First-principles data

B3Al4NAs6 (space group R3m) by DFT (r2SCAN) -> enthalpy of formation -0.22 eV per atom
AlIn2Ga3As6 (space group P31m), +3% shear strain between [11-20] and [0001] by hybrid DFT (HSE06) (remark: doubtful: the step to a band edge, which was taken from another method's bands, may not hold here) -> calculated Eg 0.86 eV
AgSbVO4 (space group P4322) by PBE+U -> unit cell dimension a 6.547 angstrom, lattice parameter c 9.046 angstrom
Bi2O2Se (space group I4/mmm) by LDA (VWN) -> calculated direct band gap 1.230 eV
CrInF5 (space group Immm) by LAK -> net magnetic moment μ 0.57 μ_B/atom
V2NbN3 (space group P-6), +1.5% biaxial strain in the (0001) plane by PET-OMAD-S (machine-learned potential) -> volume 10.2 Å³/atom
AlB2-type YB2, -0.75% uniaxial strain along [1-100] by DFT (LDA) -> volume 11.5 Å³/atom; vs expt.: unstrained YB2 (P6/mmm): volume 11.98 Å³/atom (diffraction)
wurtzite CdS (space group P63mc) by DFT-PBE -> Hill shear modulus 17.45 GPa, Young's modulus (Voigt–Reuss–Hill average) 47.28 GPa, C11 78.96 GPa, C12 45.26 GPa, C13 37.94 GPa; vs expt.: shear modulus 15 GPa (hexagonal, 293 K, polycrystal average from single-crystal data), Young's modulus 45 GPa, C11 90.7 GPa, C12 52.1 GPa (hexagonal (6mm), single crystal), C13 47.9 GPa (hexagonal, single crystal, 293 K, ultrasonic)